Calculated properties

compound, space group, theory, result, measured
NaAgCaSnS4, I-4, PBEsol, total (electronic + ionic) dielectric constant 7.8, -
MoSi2-type Zr2Pd, I4/mmm, HSE06, average volume per atom 20.0 A^3/atom, volume 19.87 Å³/atom (diffraction)